Formula & Space group & System & Method & Remark & Result & experimental value \\
\hline
Li$_2$NbSe$_2$ & P$\bar{4}$m2 & - & SevenNet-0 (machine-learned potential) & without LO-TO splitting & maximum zone-center phonon frequency (no LO-TO splitting) 413 cm-1 & - \\
TiO$_2$ & P4$_2$/nmc & at a pressure of 10 GPa & SCAN & - & calculated lowest direct bandgap 2.861 eV & TiO2 (anatase, I41/amd) at ambient pressure: smallest direct gap = 3.5 eV \\
CsCl-type TlI & - & - & PBE & - & lattice parameter a 4.278 Å; mass density 7.025 g/cm3; average distance from each atom to its closest neighbor 3.705 Å & a = 4.2 Å (CsCl type, 298 K), density = 7.45 g/cm³ (cubic, calculated from unit cell) \\
Ti$_5$HfCN$_5$ & Cm & - & PET-MAD-S 1.6 (machine-learned potential) & - & lowest zone-center optical phonon frequency (negative if imaginary) 132.1 cm-1 & - \\
SmAlGe & I4$_1$md & - & PBE & - & electronic density of states near the Fermi level (within about 0.2 eV) 3.666 states/eV per atom; electron spin polarization in an energy window around E$_F$ 90.41 %; maximum local spin moment 5.550 Bohr magnetons & - \\
ScYN$_2$ & P4/mmm & - & r²SCAN & - & calculated lowest direct bandgap 0.440 eV & - \\
ScCa$_2$TaO$_6$ & Pmm2 & - & r²SCAN+rVV10 & doubtful: it includes the strain energy of another functional's geometry & enthalpy of formation -3.42 eV/atom & - \\
Ge-III & - & uniaxial strain ∥ [110]: +1.5%, transverse dimensions constant & SCAN & - & calculated lowest direct bandgap 0.305 eV & - \\
Bi$_2$FeAlO$_6$ & P4/mmm & at a pressure of 12 GPa & PBE & - & calculated energy band gap 0.00 eV & - \\
wurtzite InP & - & uniaxial strain ∥ [0001]: +1.5% & Vashishta (force field) & - & volume per atom 26.0 Å³/atom & unstrained InP (F-43m): volume = 25.27 Å³/atom (diffraction) \\
RbFe3F10 & I-42m & - & PBE+U & - & net magnetic moment μ 0.00 μ_B/atom & - \\
LaTaO$_4$ & I$\bar{4}$m2 & uniaxial strain ∥ [110]: +1% & GW (G0W0@PBE) & - & calculated energy band gap 3.68 eV & - \\
ScAl$_2$Sb$_3$ & P$\bar{6}$m2 & - & MACE-MPA-0 (machine-learned potential) & - & K$_0$ 53 GPa & - \\
GeCO$_4$ & F$\bar{4}$3m & - & PBE+U & doubtful & reciprocal of the direction-averaged inverse hole effective mass 1.944 m0 & - \\
Y4AsO4Cl & P2/m & +1% uniaxial strain along [010] & LDA & - & volume per atom 16.3 Å³/atom & - \\
Fe3Co3Si2 & R3m & - & PET-OMat-S (machine-learned potential) & - & volume per atom 11.1 Å³/atom & - \\